Simulation summary

r2SCAN+rVV10 predicts that Ge3Se4 (P-3) has a theoretical density of 4.77 g cm⁻³, an energy relative to the most stable decomposition products of 7 meV per atom and an atomisation energy per atom of 3.54 eV/atom.
r2SCAN gives Al4Ti2C5 (R-3m, rhombohedral) a net magnetization of 0.0 μ_B/atom.
r2SCAN gives TcTiO4 (P-421m, tetragonal) (remark: not an altermagnet) a current spin polarization along the optimal direction of 0.00 %, a maximum altermagnetic splitting ΔE_max of 0.00 eV and a mean altermagnetic band splitting of 0.000 eV.
r2SCAN predicts that Al8Fe4Th (I4/mmm, tetragonal) has a volume of 15 A^3/atom.
r2SCAN predicts that SrP2Se6 (P21, monoclinic) has a theoretical density of 3.85 g cm⁻³, an energy relative to the most stable decomposition products of 56 meV per atom and an atomisation energy per atom of 3.24 eV/atom.
r2SCAN+rVV10 gives ordered W0.5Mo0.5S2 (Pmm2, orthorhombic) a volume of 20 A^3/atom.
HSE06 gives MoAg2K8S8 (P2/c, monoclinic) a calculated lowest direct bandgap of 1.35 eV and a calculated E_g^SOC of 1.27 eV.
HSE06 gives Mo6SrSe6 (P-1, triclinic) a calculated lowest direct bandgap of 0.34 eV.
r2SCAN+rVV10 gives the (100) surface of LaMnSbTe (P4/nmm) an electron work function of 4.0 eV.
HSE06 gives Sc2Ge2TeF13 (P-1, triclinic) a calculated lowest direct bandgap of 2.29 eV and a calculated E_g^SOC of 2.25 eV.
When RbFe2S3 (Cmcm) is measured, the volume is 23.52 Å³/atom (diffraction). r2SCAN+rVV10 predicts that RbFe2S3 (Cmcm) has a volume of 23 A^3/atom.
r2SCAN+rVV10 predicts that the (010) surface of In2Se2S (Cc) has a surface energy γ of 0.5 J m-2.